DFT results

CoAl₃ intermetallic (P4₂/mnm) by r2SCAN meta-GGA -> density of electronic states at εF 0.21 per eV per atom
Ba5Ca7 (Pmm2) by r2SCAN meta-GGA -> magnetization M 0.01 μB/atom
TaNbVRh intermetallic (P4mm) by r2SCAN meta-GGA -> imaginary part of the interband dielectric function at 3 eV 19, imaginary part of the interband dielectric function at 5 eV 14
strontium silver fluoride (SrAgF₄) (I4/mcm) by r2SCAN meta-GGA -> Vzz at the Ag nucleus -9.56 ×10²¹ V/m², Ag quadrupolar asymmetry parameter ηQ 0.21, Vzz at the Sr nucleus 2.75 ×10²¹ V/m², Sr quadrupolar asymmetry parameter ηQ 0.00, absolute value of the nuclear quadrupole coupling constant of strontium 20.3 MHz, Sr NQR frequency ν_NQR (highest line) 3.39 MHz
Nb₃V₈In intermetallic (P3m1) by r2SCAN meta-GGA -> Re(ε) at 633 nm -0.53, ε″(633 nm) 29
Y2FeC (Immm) by r2SCAN+rVV10 -> ΔEf -0.27 eV atom⁻¹
Sc₂IrGa₈ intermetallic (P4/mmm) by r2SCAN meta-GGA -> imaginary part of the interband dielectric function at 3 eV 17, imaginary part of the interband dielectric function at 5 eV 8.9
Ba₈RhP₃I₄ (R-3m) by r2SCAN+rVV10 -> calculated band gap with SOC 1.72 eV
barium beryllium oxide (Ba₃Be₂O₅) (P2₁/c) by r2SCAN meta-GGA -> Vzz at the Be nucleus 1.24 ×10²¹ V/m², Be quadrupolar asymmetry parameter ηQ 0.28, absolute value of the nuclear quadrupole coupling constant of beryllium 1.58 MHz, Be NQR frequency ν_NQR (highest line) 0.800 MHz
AlVMoO7 (Pnma) by r2SCAN meta-GGA -> single-crystal elastic constant C11 167 GPa, single-crystal elastic constant C12 49.4 GPa, single-crystal elastic constant C13 75.0 GPa, single-crystal elastic constant C22 198 GPa, single-crystal elastic constant C23 54.2 GPa, single-crystal elastic constant C33 97.4 GPa
Li₂CrPoO₆ (R3) by r2SCAN meta-GGA -> Vzz at the Cr nucleus 4.42 ×10²¹ V/m², Cr quadrupolar asymmetry parameter ηQ 0.00, absolute value of the nuclear quadrupole coupling constant of chromium 16.0 MHz, Cr NQR frequency ν_NQR (highest line) 8.01 MHz, Vzz at the Po nucleus -32.7 ×10²¹ V/m², Po quadrupolar asymmetry parameter ηQ 0.00
rubidium aluminum hydride (Rb₃Al₂H₉) (P6₃/mmc) by r2SCAN shifted to the HSE06 gap -> direct-transition absorption onset at α = 1 × 10⁴ cm⁻¹ 5.08 eV, calculated onset energy in excess of the band gap Eg 0.90 eV, direct-transition absorption onset at α = 10 × 10⁴ cm⁻¹ 5.95 eV, direct optical absorption coefficient α at λ = 589 nm 0.00 per μm, ideal PCE at 0.5 μm absorber thickness (direct transitions only) 0.0 %
zinc oxide (ZnO) (P4₂/mnm) by r2SCAN meta-GGA -> Vzz at the Zn nucleus 4.62 ×10²¹ V/m², Zn quadrupolar asymmetry parameter ηQ 0.18, absolute value of the nuclear quadrupole coupling constant of zinc 13.6 MHz, Zn NQR frequency ν_NQR (highest line) 4.06 MHz, Vzz at the O nucleus -1.35 ×10²¹ V/m², O quadrupolar asymmetry parameter ηQ 0.64; vs experiment: ZnO (P63mc): quadrupole coupling = 2.406 MHz (for Zn, for ⁶⁷Zn, at 296 K, by nuclear magnetic resonance, on a single crystal)
sodium manganese uranium selenide (Na₂MnUSe₄) (P2/m) by r2SCAN meta-GGA -> calculated bandgap 0.51 eV
copper nickel sulfide (CuNi₂S₃) (Fdd2) by r2SCAN meta-GGA -> partial DOS of Cu 3d states at EF per eV and Cu atom 0.33, partial DOS of Ni 3d states at EF per eV and Ni atom 0.90, partial DOS of S 3p states at EF per eV and S atom 0.49
La2PtAu3Sn4 (P-4m2) by r2SCAN meta-GGA -> partial DOS of La 5d states at EF per eV and La atom 0.77, partial DOS of La 4f states at EF per eV and La atom 0.12, partial DOS of Pt 5d states at EF per eV and Pt atom 0.32, partial DOS of Au 5d states at EF per eV and Au atom 0.10, partial DOS of Sn 5s states at EF per eV and Sn atom 0.067, partial DOS of Sn 5p states at EF per eV and Sn atom 0.37